Calculated properties

Calculations on InAl3AsBi3 (space group Cm) (+1.2% biaxial strain in the (001) plane) with DFT-PBEsol yield a volume per atom of 31.1 Å^3/atom.
With DFT-PBE, we obtain for monoclinic TaNSe (space group P21/c) a volume per atom of 15.1 Å^3/atom.
Calculations on tetragonal NbTiO4 (space group P-4m2) with SevenNet-0 (machine-learned potential) yield a volume per atom of 10.4 Å^3/atom.
Calculations on rhombohedral ordered AlAs0.5Sb0.5 (space group R3m) (+1% (11-20) biaxial strain) with PBEsol+D3(BJ) yield a volume per atom of 26.0 Å^3/atom.
With DFT-PBE, we obtain for cubic GeNiSi (space group F-43m) a volume per atom of 14.7 Å^3/atom.
Calculations on orthorhombic SnTiPb2O6 (space group Pmm2) with SevenNet-l3i5 (machine-learned potential) yield a volume per atom of 13.8 Å^3/atom.
With DFT-r2SCAN, we obtain for Cu2CdPb (space group Fm-3m) a volume per atom of 18.1 Å^3/atom.
Calculations on hexagonal WP (space group P-6m2) (P = 2.5 GPa) with PET-OMat-S (machine-learned potential) yield a volume per atom of 14.4 Å^3/atom. Measurements on WP (Pnma) at ambient pressure find a volume of 14.39 Å³/atom (diffraction).
With PET-OMAD-S (machine-learned potential), we obtain for monoclinic AlB2N2Sb (space group Cm) a volume per atom of 14.7 Å^3/atom.
Calculations on cubic RuTe2 (space group Pa-3) with AM05 yield a volume per atom of 22.0 Å^3/atom. In experiments on RuTe2 (Pa-3), the volume is 21.75 Å³/atom (diffraction).
With PBE+D3(BJ), we obtain for monoclinic ordered SnS1.75Se0.25 (space group Cm) a volume per atom of 22.9 Å^3/atom.
With MACE-MPA-0 (machine-learned potential), we obtain for SnGeS2 (space group P4/mmm) a volume per atom of 22.7 Å^3/atom.
Calculations on monoclinic HfO2 (space group C2/m) with PET-OMat-S (machine-learned potential) yield a volume per atom of 14.7 Å^3/atom. As measured, HfO2 (P21/c) has a volume of 11.53 Å³/atom (diffraction).
Calculations on rhombohedral CdGeP2 (space group R3m) (-3% (0001) biaxial strain) with DFT (LDA) yield a volume per atom of 21.4 Å^3/atom. When unstrained CdGeP2 (I-42d) is measured, the volume is 22.15 Å³/atom (diffraction).
With PBE+U, we obtain for orthorhombic Ni2Ag2Si2O7 (space group Ama2) a volume per atom of 13.1 Å^3/atom.
Calculations on rhombohedral Sc4YN5 (space group R-3m) with DFT-r2SCAN yield a volume per atom of 12.0 Å^3/atom.